Computed values

When H (hydrogen) (Pa3̄) (at 4 gigapascals) is calculated with QSGW, the calculated minimum direct band gap is 15.93 eV. When H2 (solid, P63/mmc) at ambient pressure is measured, the optical gap is 11.1 eV (solid hydrogen, absorption edge, approximate).
When ordered Ga₀.₂Al₀.₈N (Imm2) (+0.5% [100] uniaxial strain) is calculated with r²SCAN, the calculated minimum direct band gap is 3.783 eV.
We ran DD-RSH-CAM on ordered BeMgS₀.₅Te₁.₅ (P4̄m2) and found that its calculated minimum direct band gap is 3.067 eV.
When AlBP₂ (Pmn2₁) (+2.25% [100] uniaxial strain, lateral dimensions fixed) is calculated with HSE06, the calculated minimum direct band gap is 1.362 eV.
We ran DSH on GaAlB2N4 (Pm) (+1.5% biaxial strain in the (010) plane) and found that its calculated minimum direct band gap is 5.708 eV.
When LiCd₂GaS₄ (I4̄2m) is calculated with HSE03, the calculated minimum direct band gap is 2.849 eV, the hole effective mass (harmonic mean over directions) is 0.530 m0, the G_Hill is 20.81 GPa, the E_VRH is 54.93 GPa, the elastic stiffness constant C11 is 67.86 GPa and the elastic stiffness constant C12 is 38.79 GPa.
We ran r2SCANh on BaSrSi (Pnma) and found that its calculated minimum direct band gap is 0.541 eV.
We ran HSE06 on Lu₄Cu₄O₄SSe₃ (P4mm) (using the La₄Cu₄O₄SSe₃ cell parameters) and found that its calculated minimum direct band gap is 1.660 eV.
When half-Heusler TaRuSb (+3.6% [001] uniaxial strain) is calculated with DD-RSH-CAM, the calculated minimum direct band gap is 2.147 eV.
When 2H-tungsten disulfide ((0001) biaxial strain, ε∥ = +1.5%, ε⊥ = 0) is calculated with vdW-DF, the calculated minimum direct band gap is 1.488 eV. In the lab, unstrained WS2 (P63/mmc) shows a smallest direct gap of 1.97 eV (spectroscopic ellipsometry).
We ran HSE06 on ordered CsYS₁.₅Te₀.₅ (P3m1) and found that its calculated minimum direct band gap is 2.479 eV.
When PtN2 (Pa-3) (+2.4% biaxial strain in the (001) plane) is calculated with r2SCAN+D3(BJ)-ATM, the calculated minimum direct band gap is 1.331 eV.
When β-tellurium trioxide (under biaxial strain of -0.8% in the (101̄0) plane) is calculated with HSE06, the calculated minimum direct band gap is 3.069 eV.
We ran PBEsol+D3(BJ) on GaAl₂P₃ (I4̄m2) and found that its calculated minimum direct band gap is 1.726 eV.
We ran r2SCAN+rVV10 on ordered Cd₀.₈Zn₀.₂Se₀.₂Te₀.₈ (R3m) and found that its calculated minimum direct band gap is 0.870 eV.
When AgMn₂InTe₄ (I4̄2m) (under biaxial strain of +0.75% in the (001) plane) is calculated with DD-RSH-CAM, the calculated minimum direct band gap is 2.104 eV and the largest single-site spin moment (m_max) is 4.728 μB.
When CdCN2 (R-3m) is calculated with evGW0@r2SCAN, the calculated minimum direct band gap is 4.090 eV.
When In₂BP₃ (I4̄m2) (under biaxial strain of -1% in the (001) plane) is calculated with HSE06, the calculated minimum direct band gap is 1.124 eV.
When Hg₂Zn₄S₅Se (R3m) is calculated with GGA-PBEsol, the calculated minimum direct band gap is 0.501 eV.
When AgInSnS₄ (I4̄) is calculated with DD-r2SCANH, the calculated minimum direct band gap is 2.631 eV.
When zinc blende beryllium sulfide (under biaxial strain of +1.5% in the (001) plane) is calculated with HSE06, the calculated minimum direct band gap is 6.737 eV.
We ran LC-ωPBE on ordered FrTlI₁.₅Br₀.₅ (Pm) (+1% [001] uniaxial strain) and found that its calculated minimum direct band gap is 8.412 eV.
We ran LDA on KGaSe₂ (I4̄2d) and found that its calculated minimum direct band gap is 1.664 eV.
We ran HSE06 on MgCd4Se5 (R3m) (+2.4% biaxial strain in the (0001) plane) and found that its calculated minimum direct band gap is 1.597 eV, its total energy per atom referenced to zero strain is 8.792 meV/atom and its direction-averaged in-plane stress σip (positive for tension) is 2.024 GPa.